Simulation summary

At the DFT-PBEsol level, α-nickel(II) sulfide (+2.4% biaxial strain in the (11-20) plane, other dimensions held) shows a nearest-neighbor distance averaged over all atoms of 2.365 Å, a d_min(S–first shell) of 2.365 Å and a maximum distance from S to its first-shell neighbors of 2.400 Å.

According to DFT-PBE, MgCdTe2 (P3m1) (+1.5% shear strain between [1-100] and [0001]) has a nearest-neighbor distance averaged over all atoms of 2.832 Å, a d_min(Mg–first shell) of 2.821 Å and a maximum distance from Mg to its first-shell neighbors of 2.827 Å.

At the DFT-PBEsol level, a sheet of TaWS2Se2 shows a nearest-neighbor distance averaged over all atoms of 2.457 Å, a distance between the outermost atomic planes of 3.237 Å, a lattice parameter a of 3.295 Å, a b of 5.718 Å and an average distance from the Ta site to its 6 nearest neighbors of 2.506 Å.

According to DFT-PBEsol, ZrTi3O8 (Cm) (+3% biaxial strain in the (010) plane, other dimensions held) has a nearest-neighbor distance averaged over all atoms of 1.929 Å, a d_min(Ti–first shell) of 1.837 Å and a maximum distance from Ti to its first-shell neighbors of 2.260 Å.

According to DFT-PBE, TaNbSe8 (P422) (-2.25% biaxial strain in the (001) plane, other dimensions held) has a nearest-neighbor distance averaged over all atoms of 2.560 Å, a d_min(Ta–first shell) of 2.676 Å and a maximum distance from Ta to its first-shell neighbors of 2.676 Å.

According to DFT-PBEsol, CoNi3Si8 (C2/m) (+2% biaxial strain in the (100) plane, other dimensions held) has a nearest-neighbor distance averaged over all atoms of 2.325 Å, a d_min(Ni–first shell) of 2.318 Å and a maximum distance from Ni to its first-shell neighbors of 2.375 Å.

According to DFT-PBE, Ni3PtSi4 (Pm) (+2.25% shear strain between [100] and [010]) has a nearest-neighbor distance averaged over all atoms of 2.317 Å, a d_min(Si–first shell) of 2.261 Å and a maximum distance from Si to its first-shell neighbors of 2.805 Å.

At the DFT-PBE level, HgGaSe2 (I222) (on the lattice of InGaSe2) shows a nearest-neighbor distance averaged over all atoms of 2.695 Å and an average distance from the Hg site to its first coordination shell of 3.198 Å.

According to rVV10, Ga4SeTe5 (Cm) (on the lattice of Sb4SeTe5) has a nearest-neighbor distance averaged over all atoms of 2.760 Å and an average distance from the Ga site to its first coordination shell of 2.915 Å.

According to PBE+D3(BJ), WMo3S4Se4 (P3m1) (+2.4% biaxial strain in the (0001) plane, other dimensions held) has a nearest-neighbor distance averaged over all atoms of 2.474 Å, a d_min(Mo–first shell) of 2.424 Å and a maximum distance from Mo to its first-shell neighbors of 2.539 Å.

According to DFT-PBE, magnesium stannide (Fm-3m) (on the lattice of Mg2Pb) has a nearest-neighbor distance averaged over all atoms of 2.994 Å and an average distance from the Sn site to its 8 nearest neighbors of 2.994 Å.

At the DFT-PBEsol level, HfVSe4 (Pc) (+1.5% biaxial strain in the (001) plane, other dimensions held) shows a nearest-neighbor distance averaged over all atoms of 2.464 Å, a d_min(Se–first shell) of 2.374 Å and a maximum distance from Se to its first-shell neighbors of 2.870 Å.

According to DFT-PBE, MgZn6O7 (C2/m) (on the lattice of CdZn6O7) has a nearest-neighbor distance averaged over all atoms of 2.189 Å and an average distance from the Mg site to its 6 nearest neighbors of 2.180 Å.

At the DFT-PBEsol level, nickel monoaluminide (P4/nmm) (on the lattice of NiCu) shows a nearest-neighbor distance averaged over all atoms of 2.384 Å and an average distance from the Al site to its 12 nearest neighbors of 2.540 Å.

At the DFT (LDA) level, Hf2Ti3CN4 (C2/m) (+3% biaxial strain in the (100) plane, other dimensions held) shows a nearest-neighbor distance averaged over all atoms of 2.151 Å, a d_min(N–first shell) of 2.106 Å and a maximum distance from N to its first-shell neighbors of 2.277 Å.

At the DFT (r2SCAN) level, Mg2CdZn3O6 (Cm) (-2.25% uniaxial strain along [001], other dimensions held) shows a nearest-neighbor distance averaged over all atoms of 1.969 Å, a d_min(Cd–first shell) of 2.144 Å and a maximum distance from Cd to its first-shell neighbors of 2.162 Å.

According to DFT-PBEsol, LaH2F (P6/mmm) (-3% uniaxial strain along [11-20], other dimensions held) has a nearest-neighbor distance averaged over all atoms of 2.312 Å, a d_min(F–first shell) of 2.307 Å and a maximum distance from F to its first-shell neighbors of 2.307 Å.

According to DFT-PBEsol, Gd2SeP (R-3m) (+1.5% biaxial strain in the (0001) plane, other dimensions held) has a nearest-neighbor distance averaged over all atoms of 2.852 Å, a d_min(Se–first shell) of 2.950 Å and a maximum distance from Se to its first-shell neighbors of 2.950 Å.

According to DFT-PBEsol, Si5C3Ge2 (R3m) (+1.12% shear strain between [0001] and [1-100]) has a nearest-neighbor distance averaged over all atoms of 1.991 Å, a d_min(Ge–first shell) of 2.301 Å and a maximum distance from Ge to its first-shell neighbors of 2.402 Å.

At the DFT-PBE level, Ti4TaGa4Al (C2/m) (+2% uniaxial strain along [001], other dimensions held) shows a nearest-neighbor distance averaged over all atoms of 2.815 Å, a d_min(Ti–first shell) of 2.809 Å and a maximum distance from Ti to its first-shell neighbors of 2.911 Å.

According to DFT-PBE, Li2CdSiS4 (I-4) (-3% uniaxial strain along [001], other dimensions held) has a nearest-neighbor distance averaged over all atoms of 2.265 Å, a d_min(S–first shell) of 2.141 Å and a maximum distance from S to its first-shell neighbors of 2.532 Å.

According to DFT-PBE, K3NbO8 (I-42m) (on the lattice of Rb3NbO8) has a nearest-neighbor distance averaged over all atoms of 1.897 Å and an average distance from the K site to its first coordination shell of 3.115 Å.

According to DFT (LDA), titanium carbide (Fm-3m) (on the lattice of VC) has a nearest-neighbor distance averaged over all atoms of 2.046 Å and an average distance from the Ti site to its 6 nearest neighbors of 2.046 Å.

At the DFT-PBEsol level, InGaAl2P4 (Cm) (-4.5% biaxial strain in the (001) plane, other dimensions held) shows a nearest-neighbor distance averaged over all atoms of 2.307 Å, a d_min(Ga–first shell) of 2.274 Å and a maximum distance from Ga to its first-shell neighbors of 2.326 Å.

At the DFT (LDA) level, KVSO6 (P212121) (+1.8% shear strain between [100] and [010]) shows a nearest-neighbor distance averaged over all atoms of 1.659 Å, a d_min(V–first shell) of 1.593 Å and a maximum distance from V to its first-shell neighbors of 1.787 Å.

According to DFT-PBEsol, Mg2Cd (Fm-3m) (on the lattice of Mg2Sn) has a nearest-neighbor distance averaged over all atoms of 2.919 Å and an average distance from the Cd site to its 8 nearest neighbors of 2.919 Å.

According to DFT (r2SCAN), thorium dioxide (Fm-3m) (+1.8% shear strain between [001] and [110]) has a nearest-neighbor distance averaged over all atoms of 2.409 Å, a d_min(O–first shell) of 2.409 Å and a maximum distance from O to its first-shell neighbors of 2.443 Å.

As measured, VSe (P63/mmc) has a = 3.66, c = 5.988 Å (powder). According to DFT-PBE, vanadium monoselenide (P63/mmc) (remark: not the ground state; doubtful) has a nearest-neighbor distance averaged over all atoms of 2.610 Å, a c lattice constant of 5.815 Å and an average distance from the V site to its 8 nearest neighbors of 2.685 Å.

According to DFT-PBEsol, HfTi3O8 (C2/m) (+2% biaxial strain in the (100) plane, other dimensions held) has a nearest-neighbor distance averaged over all atoms of 1.984 Å, a d_min(Ti–first shell) of 1.962 Å and a maximum distance from Ti to its first-shell neighbors of 2.044 Å.

According to DFT-PBEsol, HfMoS4 (P-4m2) (on the lattice of HfZrS4) has a nearest-neighbor distance averaged over all atoms of 2.557 Å and an average distance from the Mo site to its 4 nearest neighbors of 2.529 Å.

At the DFT-PBE level, molybdenum phosphide (I41md) (on the lattice of TaP) shows a nearest-neighbor distance averaged over all atoms of 2.536 Å and an average distance from the Mo site to its 6 nearest neighbors of 2.539 Å.

According to DFT-PBE, MgZnO2 (P3m1) (+2.4% biaxial strain in the (0001) plane, other dimensions held) has a nearest-neighbor distance averaged over all atoms of 2.028 Å, a d_min(Zn–first shell) of 2.033 Å and a maximum distance from Zn to its first-shell neighbors of 2.043 Å.